DFT results

zinc-blende AlAs [F-43m], Se substituting for As, 1 in 16 / PBE+D3 (remark: doubtful) / net spin moment of the cell: 0.060 μB / largest spin moment on one atom: 0.001 μB
MnCoPb [P63/mmc], (11-20) surface, 6.7 Å film / GGA-PBE / work function: 4.23 eV
orthorhombic TaNb2WO8 (tantalum niobium tungsten oxide) [Cmm2, orthorhombic] / GGA-PBE (remark: doubtful: it includes the strain energy of another functional's geometry) / formation energy: -2.37 eV per atom
CsRbY2Cd2N4 [P222] / GGA-PBEsol (remark: doubtful: the cell and its end members may not have kept one structure) / energy of mixing from RbYCdN2 and CsYCdN2 in the P222 structure: 3.402 meV/atom
ferroelectric NbLiO3 [R3c, rhombohedral] / GGA-PBE / elastic constant C44: 31.80 GPa / Poisson's ratio (Hill average): 0.321 / longitudinal speed of sound in a polycrystal: 5.901 km/s / transverse speed of sound in a polycrystal: 3.029 km/s / elastic Debye temperature: 455.1 K [expt.: C44 = 59.5 GPa (single crystal), Poisson's ratio = 0.261 (trigonal, single crystal, 298 K, Hill average of single-crystal constants, adiabatic, ultrasonic pulse), longitudinal speed of sound = 7.43 km/s (single crystal, 290 K, at 500 MHz, pulse echo), transverse speed of sound = 3600 m/s (single crystal, quasi-shear wave, about 5 deg from Z axis in Y-Z plane), Debye temperature = 569.2 K (293 K, from elastic constants, Hill average from single-crystal elastic constants, resonance)]
monoclinic LuVS6 (lutetium vanadium sulfide) [Pm, monoclinic], 2D form, 1-layer / vdW-DF-C09 / formation energy: -1.06 eV per atom
orthorhombic WMoSe4 (tungsten molybdenum selenide) [Pmmn, orthorhombic] / rev-vdW-DF2 / computed widest gap near the Fermi level: 0.857 eV / computed gap between filled and empty levels: 0.857 eV [expt.: Mo0.5W0.5Se2 (monolayer, P63/mmc): optical gap = 1.65 eV (monolayer, 12 K, photoluminescence)]
chalcopyrite InCuSe2(110), film thickness 8.2 Å / GGA-PBEsol / mean distance to the nearest neighbour: 2.406 Å / distance between the film's outermost nuclei: 6.668 Å / shortest distance between two atoms: 2.312 Å
monoclinic Hf2GeSiO8 [C2/m, monoclinic] / LDA / mean electron effective mass: 0.42 electron masses
trigonal SnGe3 (tin germanide) [P3m1, trigonal] / GGA-PBEsol / volume: 25.7 Å³ per atom
orthorhombic NbLaPb2S5O [Pmm2, orthorhombic] / GGA-PBEsol / mean electron effective mass: 0.37 electron masses
trigonal TaSnS4 (tantalum tin sulfide) [P-3m1, trigonal], neutral Sn monovacancy (V_Sn), 24-site supercell / r²SCAN+D3(BJ) / density of states within about 0.4 eV of the Fermi level: 0.630 states/eV per atom